DFT results

With r2SCAN+D4, we obtain for ZnO (P63mc) (-1% biaxial strain in the (11-20) plane) a volume of 11.6 Å³/atom.
Calculations on Nb5Ni (Cmmm) with DFT-PBEsol yield a volume of 16.3 Å³/atom. Experiment gives Nb5Ni (Fd-3m) a volume of 16.44 Å³/atom (diffraction).
With DFT-r2SCAN, we obtain for Cd1 Mg5 O6 (P4/mmm) a volume of 10.1 Å³/atom.
Calculations on Au1 Ni5 (P4/mmm) with BLYP yield a volume of 12.9 Å³/atom.
With PET-OMAD-S (machine-learned potential), we obtain for AlTaO4 (F-43m) a volume of 23.8 Å³/atom. Measurements on AlTaO4 (C2/m) find a volume of 11.73 Å³/atom (diffraction).
Calculations on Li2CdF6 (Fm-3m) with DFT-r2SCAN yield a volume of 13.0 Å³/atom.
With DFT-PBEsol, we obtain for Nb1 O4 Sb1 (Cmc2$_{1}$) (+0.8% biaxial strain in the (001) plane) a volume of 13.9 Å³/atom. Experimentally, unstrained Nb1 O4 Sb1 (Pna21) has a volume of 13.47 Å³/atom (diffraction).
With PET-OMat-S (machine-learned potential), we obtain for C2 Ga1 Ge1 Ta4 (P$\bar{6}$m2) a volume of 14.4 Å³/atom.
With PET-OMAD-S (machine-learned potential), we obtain for tetragonal SiS$_{2}$ (I$\bar{4}$2d) a volume of 21.8 Å³/atom. As measured, it has a volume of 21.34 Å³/atom (diffraction).
Calculations on Ag1 La1 Si2 (Cmcm) with DFT-HSE06 yield a volume of 20.4 Å³/atom.
With optB86b-vdW, we obtain for Al1 Ga2 Ni2 (P$\bar{3}$m1) a volume of 13.7 Å³/atom.
With DFT (LDA), we obtain for Ag1 F6 Hf1 Rb1 (P312) a volume of 17.8 Å³/atom.
With DFT-PBEsol, we obtain for Fe3GaSi2 (P6/mmm) (-0.8% biaxial strain in the (0001) plane) a volume of 12.9 Å³/atom.
With HSE06+D3(BJ), we obtain for Ge1 Sb1 Se3 (R$\bar{3}$) a volume of 25.1 Å³/atom.
With DFT-PBEsol, we obtain for antifluorite Mg$_{2}$C a volume of 13.3 Å³/atom.
Calculations on Ca2 Ga1 Si1 (Amm2) with DFT-r2SCAN yield a volume of 25.0 Å³/atom.